Computed values

Task: estimate the GGA-PBEsol result for V_O^× (6-fold site) in a sheet of H2Cd2O3 (supercell size: 28 atoms).
Answer: ionization potential (IP) 2.07 eV

Q: What does LAK give for the (100) surface plane of ordered RbCl0.8I0.2 (C2/m) (t_film = 20.5 Å)?
A: The ionization potential (IP) is 4.52 eV.

Task: estimate the SG4 result for the (11-20) surface plane of ZnGaAsS (R3m) (t_film = 17.6 Å).
Answer: ionization potential (IP) 5.09 eV

Q: What does HSE06+D3 give for an isolated sheet of ordered In0.25Ga0.75Se (P2/m) (2-layer slab)?
A: The ionization potential (IP) is 6.04 eV.

Q: What does GGA-PBEsol give for the (100) surface plane of AgCuIn2S4 (I-42m) (t_film = 14.1 Å)?
A: The ionization potential (IP) is 5.88 eV.

Task: estimate the r²SCAN result for the (11-20) surface plane of KLuO2 (R-3m) (t_film = 5.0 Å).
Answer: ionization potential (IP) 3.50 eV

Task: estimate the HISS result for the (100) surface of BeHg2Te3 (Cmc21) (6.5 Å film).
Answer: ionization potential (IP) 5.82 eV

Q: What does HSE give for the (001) surface plane of bismuth indate (Pnma) (t_film = 11.2 Å)?
A: The ionization potential (IP) is 5.68 eV.

Task: estimate the r²SCAN result for the (100) surface of RbNbAsO5Cl (P4/nmm) (10.0 Å film).
Answer: ionization potential (IP) 7.62 eV

Task: estimate the HSE12s result for the (100) surface plane of hafnia (Pmn21) (t_film = 5.1 Å).
Answer: ionization potential (IP) 6.31 eV

Q: What does r²SCAN give for a (10-10) slab of Na3Ba3As2Bi (~7 Å thick, indexed on the ordered crystal's axes)?
A: The ionization potential (IP) is 2.28 eV.

Experiment gives ZrS2 (P-3m1) an ionisation energy of 6.9 eV (single crystal, (001) face, photoemission threshold).
Q: What does HISS give for an isolated sheet of zirconium disulfide (R-3m) (3-layer slab)?
A: The ionization potential (IP) is 7.51 eV.